Calculated properties

According to PBE, 2H-SiC (started as wurtzite) (remark: doubtful: it includes the strain energy of another functional's geometry) has an energy of formation of -0.27 eV/atom. Measurements on SiC (3C, F-43m) find a formation enthalpy of -66.9 kJ/mol (300 K). According to RPBE, LaAu2Si2 [I4/mmm] (remark: doubtful: it includes the strain energy of another functional's geometry) has an energy of formation of -0.63 eV/atom. According to SevenNet-l3i5 (machine-learned potential), FePd [P6_3/mmc] (+1% biaxial strain in the (0001) plane) has a volume of 14.2 Å³/atom. At the LDA level, InGa2Al3N6 [Cm] shows a calculated band gap of 2.34 eV. According to PBE, Sr2ZrTiO6 [I4/m] (+1.5% biaxial strain in the (001) plane) has an energy relative to the unstrained cell of 4.677 meV/atom and a mean in-plane stress, positive in tension of 4.012 GPa. According to LAK, Cr2O3 [R-3c] (+1% biaxial strain in the (0001) plane, other dimensions held) has a largest spin moment on one atom of 2.786 μB. Experiment gives unstrained Cr2O3 (corundum, R-3c) an ordered moment of 2.8 μB (for Cr, neutron diffraction). According to GW (G₀W₀@PBE), WMoS2Se2 [P3m1] (-4.5% biaxial strain in the (0001) plane) has a calculated band gap of 1.29 eV. Measurements on WMoS2Se2 (alloy, P63/mmc) find an optical gap of 1.74 eV (nanostructure, UV-Vis absorbance). According to PBEsol, TiSiC2 [Cm] (remark: doubtful) has a hole mass (harmonic mean over directions) of 2.515 m_e. At the PBEsol level, Sn2Ge3C7 [P3m1] shows an energy of formation of 1.00 eV/atom. According to PBE+D3, BiSbSeTe2 [C2/m] (-3% biaxial strain in the (100) plane) has a calculated smallest direct gap of 0.370 eV. According to PBE, BaSrTi2O6 [Pmm2] has a calculated smallest direct gap of 2.298 eV. When BaSrTi2O6 (alloy, Pm-3m) is measured, the smallest direct gap is 3.96 eV (film, optical transmittance). According to PBEsol, Ca2SiO4 [P2_1/c] has a shear modulus (Hill average) of 43.11 GPa, a Young's modulus (Hill average) of 112.1 GPa, a Poisson's ratio (Hill average) of 0.300, a longitudinal speed of sound in a polycrystal of 7.015 km/s and a transverse speed of sound in a polycrystal of 3.749 km/s. When Ca2SiO4 (phase not stated) is measured, the Young's modulus is 140 GPa. At the r2SCAN level, Na2SrGeS4 [I-42m] (+1.5% uniaxial strain along [001]) shows a calculated smallest direct gap of 2.924 eV. Measurements on unstrained Na2SrGeS4 (R3c) find a band gap of 3.8 eV (powder, optical absorption edge). According to PET-OMat-S (machine-learned potential), Ge7Si9 [Pm] (+1.2% biaxial strain in the (010) plane) has an energy relative to the unstrained cell of 3.300 meV/atom and a mean in-plane stress, positive in tension of 1.993 GPa. According to PBEsol, Sc3Al2N5 [R-3m] (+1.2% biaxial strain in the (0001) plane) has a volume of 10.2 Å³/atom. According to PBE, ZrTiV2Co4Si4 [Pm] (+1% biaxial strain in the (001) plane) has a longest distance from Si to its first shell of neighbours of 2.723 Å and a strain normal to the (001) plane of -0.769 %. According to PBEsol, Ni2ZnGe [Fm-3m] has a volume of 11.7 Å³/atom. According to rigid-ion Morse (force field), Mg2ZnO3 [P-3m1] (+1% uniaxial strain along [0001]) (remark: without LO-TO splitting) has a top optical phonon of 707 cm-1. At the PBE level, TiTaVSi6 [P2] shows a density of states within about 0.2 eV of the Fermi level of 0.299 states/eV per atom. At the PBE level, Sc2Zr3Al3 [Amm2] shows an energy of formation of -0.16 eV/atom. According to vdW-DF2, rock-salt SnP (-3% uniaxial strain along [001]) (remark: doubtful) has an energy relative to the unstrained cell of 7.234 meV/atom. According to PW91, MgCd3S2Se2 [Cm] (-2% biaxial strain in the (001) plane) has a mean electron mass of 0.13 m_e. According to LDA, MnVNP [Cc] (-1.6% biaxial strain in the (001) plane) (remark: doubtful: the average over energy may be far from the value at the Fermi level itself, and can even change the other way) has a density of states within about 0.4 eV of the Fermi level of 0.743 states/eV per atom. At the PBEsol level, MgPb [Pmma] (-1.5% biaxial strain in the (001) plane) shows a volume of 24.7 Å³/atom. According to PBEsol, TiHfSi [P6_3/mmc] has a bulk modulus of 149 GPa. At the PBEsol level, ZrSnO4 [Cmmm] (-1% biaxial strain in the (010) plane) (remark: without LO-TO splitting) shows a top optical phonon of 767 cm-1. At the revPBE level, CrTe2 [Pa-3] (spins ferromagnetic) shows a density of states within about 0.4 eV of the Fermi level of 0.531 states/eV per atom, a spin polarisation near the Fermi level of -7.00 % and a largest spin moment on one atom of 2.449 μB. At the optB88-vdW level, 1T-PtSe2 [P-3m1] (+0.8% biaxial strain in the (0001) plane) (remark: doubtful: it relaxed to a cell whose proportions differ from the given one's by over 8%) shows a lowest optical phonon at the zone centre (negative if imaginary) of 159.1 cm⁻¹. According to SevenNet-l3i5 (machine-learned potential), Na4CaCS [P-6m2] has a volume of 21.6 Å³/atom. According to PBE, wurtzite AgBr [P63mc] has a calculated smallest direct gap of 1.052 eV. Measurements on AgBr (phase not stated) find a smallest direct gap of 4.44 eV (4.2 K, exciton peak plus binding energy, optical absorption). At the LDA (VWN) level, NiPdSi2 [P21/m] shows a density of states within about 0.2 eV of the Fermi level of 0.354 states/eV per atom. According to PBEsol, a 2D form of AlIn4GaTe3Se3 has a mean electron mass of 0.15 m_e.